First-principles data

| Crystal | Symmetry | Case | Theory | Remark | Result | expt. |
|---|---|---|---|---|---|---|
| α-MnS | Fm$\bar{3}$m | - | HSE06 | - | calculated band gap E$_g$ 2.9 eV | - |
| cubic Mg$_2$Si | - | - | MS2 | - | C33 129 GPa; C44 51.0 GPa; C66 51.0 GPa | C44 46.4 GPa (single crystal, 298 K, adiabatic) |
| TbPO4 | I41/amd | - | optB86b-vdW | without LO-TO splitting | highest optical phonon frequency at Γ 1024 cm-1 | highest zone-centre phonon 1048 cm⁻¹ (295 K, micro-Raman) |
| CrB-type PrNi | - | - | r2SCAN-L | - | formation energy from the elements -0.3 eV atom⁻¹ | formation enthalpy -56.19 kJ/mol (powder, high-temperature direct synthesis calorimetry) |
| zircon-type YVO$_4$ | - | - | PBE0 | - | calculated smallest direct gap 5.36 eV | band gap 3.8 eV (zircon, single crystal, optical absorption and reflectance) |
| cubic GaP | - | - | B3LYP | - | T$_D$ 450 K | Debye temperature 456 K (zincblende) |
| perovskite KTaO$_3$ | - | - | revPBE | - | P-wave velocity 7.09 km s⁻¹; v$_T$ 4.21 km s⁻¹; T$_D$ 583 K | Debye temperature 594 K (cubic perovskite, from elastic constants, low-temperature limit) |
| half-Heusler ZrNiSn | - | geometry optimized with r2SCAN | DD-r2SCANH with spin-orbit coupling | - | calculated band gap E$_g$ 0.8 eV | band gap 0.46 eV (activation of high-temperature resistivity) |
| Cs2HgCl4 | Pnma | - | PBE0 | - | formation energy from the elements -1.6 eV atom⁻¹ | - |
| U$_3$Si | I4/mcm | - | RPBE | - | lattice constant a 6.045 Å; cell parameter along the c axis 8.566 Å | a = 6.029, c = 8.697 Å (U3Si type, body-centered tetragonal) |
| w-AlN | - | geometry optimized with r2SCAN | r2SCAN with independent particles and G0W0's gap | - | clamped-ion dielectric permittivity ε(∞) 3.78 | electronic permittivity 4.6 |
| zinc-blende GaN | F$\bar{4}$3m | - | B3LYP | - | mean atomic volume 12 Å3/atom | GaN (P63mc): volume 11.52 Å³/atom (diffraction) |
| RbInS$_2$ | C2/c | - | LAK | - | calculated band gap E$_g$ 2.8 eV | - |
| Na$_2$B$_8$O$_{13}$ | P2$_1$/c | - | HSEsol | - | calculated smallest direct gap 7.22 eV | - |
| Mn2SiO4 | Pnma | - | r2SCAN0 | - | mean atomic volume 11 Å3/atom | volume 11.62 Å³/atom (diffraction) |
| Ca2Ge | Pnma | - | HSEsol | - | lattice constant a 7.606 Å; b-axis length 4.806 Å; cell parameter along the c axis 8.970 Å | a = 7.734, b = 4.834, c = 9.069 Å (diffraction, on the paper's own axes) |
| GGG (Gd$_3$Ga$_5$O$_{12}$) | - | - | LDA | - | polycrystalline shear modulus G 85.5 GPa; isotropic modulus of elasticity E 222 GPa; Poisson's ratio of a randomly oriented polycrystal 0.297; C11 293 GPa; C12 127 GPa; C13 127 GPa | shear modulus 88 GPa (garnet, single crystal, average from measured elastic constants, Brillouin scattering), Young's modulus 225 GPa (garnet, single crystal), Poisson's ratio 0.282 (garnet, single crystal, 293 K, Hill average of single-crystal constants, adiabatic, ultrasonic pulse), C11 285.7 GPa (garnet, single crystal, 293 K, sample labelled [100]), C12 116 GPa (garnet) |
| SbSeI | Pnma | - | PBEsol, harmonic, on the crystal relaxed again in that | without LO-TO splitting | highest optical phonon frequency at Γ 207 cm-1 | SbSeI (Pnma): highest zone-centre phonon 206 cm⁻¹ (film, Raman scattering) |
| tetragonal zircon BiVO$_4$ | - | - | r2SCAN+D3 | - | C33 292 GPa; C44 38.2 GPa; C66 8.8 GPa | - |
| delafossite CuFeO2 | R-3m | - | r2SCAN | with HSE06's ε∞ | NAC-corrected ω$_{max}$ at Γ 706 cm-1 | - |
| Cs2CuNbSe4 | Fddd | - | r2SCAN+D3 | - | formation energy from the elements -1.1 eV atom⁻¹ | - |
| chalcopyrite CdGeP$_2$ | I$\bar{4}$2d | - | SCAN | - | lattice constant a 5.738 Å; cell parameter along the c axis 10.843 Å | a = 5.738, c = 10.765 Å (chalcopyrite, single crystal, X-ray diffraction) |
| CuP$_2$ | P2$_1$/c | geometry optimized with r2SCAN | B3LYP | - | calculated smallest direct gap 2.07 eV | - |
| KAg$_2$SbS$_4$ | I$\bar{4}$2m | at the r2SCAN+rVV10 geometry | DD-RSH-CAM with spin-orbit coupling | - | calculated band gap E$_g$ 1.9 eV | - |
| BaLa2ZnO5 | I4/mcm | - | BLYP | of the electrons alone, at long wavelengths | index of refraction 2.15; double refraction 0.0220 | - |
| Li$_2$CdGeS$_4$ | Pmn2$_1$ | - | optB86b-vdW | - | calculated band gap E$_g$ 2.3 eV | band gap 3.05 eV (powder, diffuse reflectance) |
| tetragonal Nb$_5$Ge$_3$ | - | - | HSE06+D3 | - | formation energy from the elements -0.7 eV atom⁻¹ | - |
| Fe$_2$BP$_3$O$_{12}$ | P6$_3$/m | - | PBE | - | calculated smallest direct gap 1.36 eV | - |
| InF3 | R-3c | - | PET-MAD (a learned potential that was trained on r2SCAN), at its own relaxed structure and not DFT's | - | mean atomic volume 14 Å3/atom | volume 15.19 Å³/atom (diffraction) |
| Cs2AgSbCl6 double perovskite | Fm-3m | - | vdW-DF-cx | - | mean atomic volume 30 Å3/atom | volume 30.32 Å³/atom (213 K, diffraction) |
| defect chalcopyrite HgIn$_2$Te$_4$ | - | - | r2SCAN+rVV10 | - | mean atomic volume 35 Å3/atom | volume 33.81 Å³/atom (diffraction) |
| wurtzite InN | P6$_3$mc | - | PBE0 | without LO-TO splitting | highest optical phonon frequency at Γ 592 cm-1 | InN (F-43m): highest zone-centre phonon 457 cm⁻¹ (film, Raman scattering) |